DFT results

1. Bi3SbP4S4 [P1]: HSE06+D3 calculated band-gap energy 1.44 eV
2. monoclinic V6C5 [C2/m]: PBEsol lowest optical phonon frequency at Γ (imaginary shown as negative) 245.8 cm-1
3. Zr2BiAs [P63/mmc]: rev-vdW-DF2 density of electronic states g(E) within roughly 0.4 eV on either side of the Fermi level 0.357 states/eV per atom
4. Cs2IrClBr5 [I4mm], (100) slab, 3.7 Å thick: PBEsol E_surf 0.13 J/m^2
5. Mg2PbS3 [P-3m1]: r²SCAN+D3(BJ) average electron effective mass 0.42 m₀
6. LiZrCu3Au [R3m]: MACE-MPA-0 (machine-learned potential) cell volume per atom 15.4 Å³/atom
7. Ba2SrAg [Pnma], (100) slab, 12.7 Å thick: PBEsol work function Φ 2.45 eV
8. WIrO4 [Cmmm]: PET-OMat-S (machine-learned potential) (remark: doubtful: it relaxed to a cell whose proportions differ from the given one's by over 8%) cell volume per atom 11.5 Å³/atom
9. Y3ScAl4 [P4/mmm], (110) slab, 12.4 Å thick: HSE06 (remark: doubtful: it includes the strain energy of another functional's geometry) E_surf 1.19 J/m^2
10. Ga3BN2As2 [Cm], neutral N-on-B antisite defect, 32-atom host supercell: vdW-DF-cx density of electronic states g(E) within roughly 0.4 eV on either side of the Fermi level 0.109 states/eV per atom
11. Pt4NiAg [P4/mmm], (101) slab, 10.7 Å thick: HISS (remark: doubtful: it includes the strain energy of another functional's geometry) E_surf 1.53 J/m^2
12. ordered MgGe0.5Si0.5N2 [Pmn21], (010) slab, 11.4 Å thick: HSE06 E_vac − E_VBM 5.11 eV
13. ScSe2, neutral Se vacancy (3-fold site) in a sheet, 36-atom cell: PBEsol electron affinity (EA) 4.42 eV
14. ordered Sr0.5Ca0.5S0.5Se0.5 [R3m], neutral S-site vacancy, 28-atom supercell, referenced to the pure elements: PBEsol defect formation enthalpy ΔHf 4.84 eV
15. CuAl2Se4 [I-42m]: PBEsol cell volume per atom 22.5 Å³/atom
16. LaPdAgSn2 [P4/nmm]: r2SCAN cell length a 4.599 Å, c lattice constant 11.13 Å, volumetric mass density 8.329 g/cc, average nearest-neighbor distance 2.831 Å, shortest nearest-neighbor distance 2.607 Å
17. CaLa2CBi [P4/mmm]: PBEsol density of electronic states g(E) within roughly 0.4 eV on either side of the Fermi level 0.550 states/eV per atom, isotropic shear modulus μ (Hill approximation) 39.97 GPa, aggregate Young's modulus Y (VRH) 98.45 GPa, elastic modulus C11 128.9 GPa, elastic modulus C12 26.07 GPa, elastic modulus C13 31.69 GPa
18. Mg2Cd4HgSe7 [R3m], neutral Mg vacancy (site 2 of 2), 42-atom cell, from the pure elements: MACE-MPA-0 (machine-learned potential) defect formation enthalpy ΔHf 3.60 eV
19. Bi2S2Se, I substituting for Se in a sheet, 1 of 7 replaced: r2SCAN work function Φ 4.75 eV
20. Ni2AgCuIn8 [P422], (110) slab, 9.3 Å thick: HISS (remark: doubtful: it includes the strain energy of another functional's geometry) E_surf 0.67 J/m^2
21. LaFeF6 [Fm-3m]: r2SCAN cell volume per atom 19.4 Å³/atom
22. Mg4Sc5Au [P4/mmm], neutral Au-site vacancy, 40-atom host supercell: PBEsol density of electronic states g(E) within roughly 0.4 eV on either side of the Fermi level 1.089 states/eV per atom
23. Ba3Zn2Ge4, (110) film, about 8 Å thick (on the ordered crystal's own axes), with Hg for the outermost Zn: HSE12s calculated band-gap energy 0.00 eV
24. Na3Sn2F6Cl [R-3c]: TM calculated width of the largest electronic gap close to EF 3.296 eV, calculated HOMO-LUMO gap 3.296 eV; vs measured: optical gap 3.88 eV (UV-vis-NIR diffuse reflectance edge)